{"compound": "α-Ti3C2Si", "method": "CHGNet 0.3.0 (machine-learned potential)", "volume [Å³ per atom]": 12.0, "lab value": "volume 12.06 Å³/atom (diffraction)"}